According to DFT (r2SCAN), Ag$_{2}$Ga$_{2}$TeS$_{3}$ (#5) has a volume per atom of 24 Å^3/atom.

At the DFT (r2SCAN) level, Hf6MoN7 (R-3) shows a volume per atom of 11 Å^3/atom.

At the DFT (r2SCAN) level, Fe$_{5}$Co$_{2}$Ni (#139) shows a volume per atom of 12 Å^3/atom.

According to DFT (r2SCAN), TiGe$_{2}$ (#180) has a volume per atom of 16 Å^3/atom. Experiment gives TiGe2 (Fddd) a volume of 15.97 Å³/atom (diffraction).